Calculations on Pb9TiO11 (P4) with PBE+D3(BJ) yield a cell parameter a of 9.079 angstrom, a length of lattice vector c of 4.698 angstrom, a theoretical density of 8.956 g/cm³, an average nearest-neighbor distance of 2.210 angstrom, a minimum distance from Pb to its nearest neighbors of 2.314 angstrom and a largest Pb–ligand distance in the first coordination shell of 2.432 angstrom.
Calculations on Pb2TiSnO6 (I4mm) ((001) biaxial strain, ε = +1.5%) with DFT-PBE yield a cell parameter a of 5.568 angstrom, a length of lattice vector c of 9.590 angstrom, a theoretical density of 7.562 g/cm³, an average nearest-neighbor distance of 2.047 angstrom, a minimum distance from O to its nearest neighbors of 1.733 angstrom and a largest O–ligand distance in the first coordination shell of 2.084 angstrom.
Calculations on CaMnBi2 (P4/nmm) with DFT-PBEsol (remark: not the ground state) yield a cell parameter a of 4.508 angstrom, a length of lattice vector c of 10.16 angstrom, a theoretical density of 8.251 g/cm³ and an average nearest-neighbor distance of 3.013 angstrom. When it is measured, a = 4.5, c = 11.08 Å.
With PBE+D3(BJ), we obtain for Zr2SSeTe2 (P3m1) (+2% uniaxial strain along [1-100]) a cell parameter a of 3.787 angstrom, a length of lattice vector c of 12.88 angstrom, a theoretical density of 5.771 g/cm³, an average nearest-neighbor distance of 2.723 angstrom, a minimum distance from S to its nearest neighbors of 2.554 angstrom and a largest S–ligand distance in the first coordination shell of 2.562 angstrom.
Calculations on HfZr3CN3 (P3m1) with DFT-r2SCAN yield a cell parameter a of 3.197 angstrom, a length of lattice vector c of 11.02 angstrom, a theoretical density of 8.620 g/cm³, an average nearest-neighbor distance of 2.279 angstrom, a minimum distance from Zr to its nearest neighbors of 2.280 angstrom and a largest Zr–ligand distance in the first coordination shell of 2.363 angstrom.
Calculations on In5P4Sb (I-4m2) with DFT-PBEsol yield a cell parameter a of 4.252 angstrom, a length of lattice vector c of 29.97 angstrom, a theoretical density of 5.026 g/cm³, an average nearest-neighbor distance of 2.583 angstrom, a minimum distance from Sb to its nearest neighbors of 2.758 angstrom and a largest Sb–ligand distance in the first coordination shell of 2.758 angstrom.
With DFT-PBEsol, we obtain for K2TaNbO6 (P4/mmm) (at a pressure of 4 GPa) a cell parameter a of 3.962 angstrom, a length of lattice vector c of 7.925 angstrom, a theoretical density of 5.979 g/cm³ and an average nearest-neighbor distance of 2.143 angstrom.
Calculations on Ta2MoCo9 (R3m) ((0001) biaxial strain, ε = -0.8%) with DFT-PBEsol yield a cell parameter a of 5.026 angstrom, a length of lattice vector c of 18.49 angstrom, a theoretical density of 12.17 g/cm³, an average nearest-neighbor distance of 2.439 angstrom, a minimum distance from Co to its nearest neighbors of 2.374 angstrom and a largest Co–ligand distance in the first coordination shell of 2.651 angstrom.
With DFT-PBEsol, we obtain for WSiC2 (P3m1) a cell parameter a of 3.090 angstrom, a length of lattice vector c of 5.588 angstrom, a theoretical density of 8.480 g/cm³ and an average nearest-neighbor distance of 1.931 angstrom.
With DFT (LDA), we obtain for SnGe (P63/mmc) a cell parameter a of 3.863 angstrom, a length of lattice vector c of 7.074 angstrom, a theoretical density of 6.949 g/cm³ and an average nearest-neighbor distance of 2.847 angstrom.
With DFT-PBEsol, we obtain for SiO2 (Ima2) (at a pressure of 4 GPa) a cell parameter a of 9.526 angstrom, a b of 8.310 angstrom, a length of lattice vector c of 4.845 angstrom, a theoretical density of 2.081 g/cm³, an average nearest-neighbor distance of 1.609 angstrom and a minimum distance from O to its nearest neighbors of 1.603 angstrom. In the lab, SiO2 (phase not stated) at ambient pressure shows a density of 2.65 g/cm³ (crystalline).
With DFT-PBEsol, we obtain for CoAl7 (P2/m) a cell parameter a of 4.719 angstrom, a b of 2.807 angstrom, a length of lattice vector c of 8.954 angstrom, a theoretical density of 3.470 g/cm³, an average nearest-neighbor distance of 2.649 angstrom and a conventional unit-cell parameter β of 90.28 °.